Computed values

orthorhombic HfZrTi2N2 (space group Cmmm) by PET-OMat-S (machine-learned potential) (remark: without LO-TO splitting) -> ω_max(Γ) 565 cm^-1
tetragonal CoPtPdNi (space group P4mm) by PET-OMat-S (machine-learned potential) (remark: without LO-TO splitting) -> ω_max(Γ) 229 cm^-1
Mg4Ni3 (space group C2/m) by MACE-MPA-0 (machine-learned potential) (remark: without LO-TO splitting) -> ω_max(Γ) 301 cm^-1
monoclinic Sn3S4Se2 (space group Cm) by PET-OMAD-S+D3(BJ) (machine-learned potential) (remark: without LO-TO splitting) -> ω_max(Γ) 316 cm^-1
monoclinic Ti3CN2 (space group P21/m) by MACE-MPA-0 (machine-learned potential) (remark: without LO-TO splitting) -> ω_max(Γ) 646 cm^-1
orthorhombic Zn5S3SeTe (space group Imm2) by PET-OMAD-S+D3(BJ) (machine-learned potential) (remark: without LO-TO splitting) -> ω_max(Γ) 318 cm^-1
monoclinic TiNbSi4 (space group P21/m) by SevenNet-0 (machine-learned potential) (remark: without LO-TO splitting) -> ω_max(Γ) 349 cm^-1
orthorhombic NaAu2CdGe2 (space group Imm2) by PET-OMat-S (machine-learned potential) (remark: without LO-TO splitting) -> ω_max(Γ) 180 cm^-1
orthorhombic CuGaS2 (space group Pmn21) by PET-MAD-S 1.6 (machine-learned potential) (remark: without LO-TO splitting) -> ω_max(Γ) 411 cm^-1; vs expt.: CuGaS2 (chalcopyrite, I-42d): highest zone-centre phonon 372 cm⁻¹ (Raman spectroscopy)
WMoGeSi3 (space group Amm2) by DFT-PBE (remark: without LO-TO splitting) -> ω_max(Γ) 402 cm^-1
tetragonal Fe2CoAl (space group P4/mmm) by DFT-PBEsol (remark: without LO-TO splitting) -> ω_max(Γ) 333 cm^-1
rhombohedral In2Al3P2As3 (space group R3m) by DFT-PBEsol (remark: without LO-TO splitting) -> ω_max(Γ) 439 cm^-1
In2GaSb3 (space group I-4m2) by PET-OMat-S (machine-learned potential) (remark: without LO-TO splitting) -> ω_max(Γ) 190 cm^-1
monoclinic FeCoNi (space group P2/m) by SevenNet-l3i5 (machine-learned potential) (remark: without LO-TO splitting) -> ω_max(Γ) 250 cm^-1
rhombohedral Hg5SSe2Te2 (space group R3m) by Stillinger-Weber (force field) (remark: without LO-TO splitting) -> ω_max(Γ) 325 cm^-1
trigonal TaMoN2 (space group P-3m1) by SevenNet-l3i5 (machine-learned potential) (remark: without LO-TO splitting) -> ω_max(Γ) 368 cm^-1
SnGe4Se2Te3 (space group Cm) by PET-OMat-S (machine-learned potential) (remark: without LO-TO splitting) -> ω_max(Γ) 183 cm^-1
tetragonal MnFePtNi (space group P4mm) by DFT-PBEsol (remark: without LO-TO splitting) -> ω_max(Γ) 266 cm^-1
ZnSnTe3 (space group R3m) by MACE-MPA-0 (machine-learned potential) (remark: without LO-TO splitting) -> ω_max(Γ) 131 cm^-1
monoclinic W2MoGeSi5 (space group Cm) by DFT-PBEsol (remark: without LO-TO splitting) -> ω_max(Γ) 427 cm^-1
orthorhombic AuIn4 (space group Ccce) by MACE-MPA-0 (machine-learned potential) (remark: without LO-TO splitting) -> ω_max(Γ) 126 cm^-1
TaMoC2 (space group P-6m2) by DFT-PBEsol (remark: without LO-TO splitting) -> ω_max(Γ) 725 cm^-1
trigonal SnGe2SeTe2 (space group P3m1) by DFT-PBEsol (remark: without LO-TO splitting) -> ω_max(Γ) 170 cm^-1
orthorhombic Ca2ZnSn (space group Amm2) by PET-OMAD-S (machine-learned potential) (remark: without LO-TO splitting) -> ω_max(Γ) 198 cm^-1